rhombohedral ordered Pb2BiI0.75Br0.25 [R-3m, rhombohedral]
functional: PET-MAD-S 1.6 (machine-learned potential)
bulk modulus B0: 31 GPa

tetragonal Al4NiY2Si2 [I4/mmm, tetragonal]
functional: GGA-PBEsol
bulk modulus B0: 101 GPa

orthorhombic HgSe [Pnma, orthorhombic]
functional: rev-vdW-DF2
bulk modulus B0: 20 GPa
experiment: HgSe (zinc blende, F-43m): bulk modulus = 51.6 GPa (high-pressure elastic constant measurement)

monoclinic Zn2Cd4S3Te3 [Cm, monoclinic]
functional: PET-OMAD-S (machine-learned potential)
bulk modulus B0: 49 GPa

tetragonal VNa2KO4 [I-42m, tetragonal]
functional: GGA-PBEsol
bulk modulus B0: 43 GPa

Co2Pt2Ni4Si3Ge [I4mm]
functional: PET-OMat-S (machine-learned potential)
bulk modulus B0: 194 GPa

orthorhombic Rh3RuOs2Ba3P6 [F222, orthorhombic]
functional: PET-MAD-S 1.6 (machine-learned potential)
bulk modulus B0: 87 GPa

orthorhombic Zn2AlGa2RuSc3 [Amm2, orthorhombic]
functional: r²SCAN
bulk modulus B0: 98 GPa

monoclinic Pt3Ir3Mo2 [Pm, monoclinic]
functional: MACE-MPA-0 (machine-learned potential)
bulk modulus B0: 324 GPa

tetragonal Ag8Pt [I4/mmm, tetragonal]
functional: GGA-PBEsol
bulk modulus B0: 133 GPa

triclinic Hg2MgSe2S [P1, triclinic]
functional: GGA-PBEsol
bulk modulus B0: 52 GPa

Sr2Ga3 [Cmcm]
functional: PET-OMAD-S (machine-learned potential)
bulk modulus B0: 34 GPa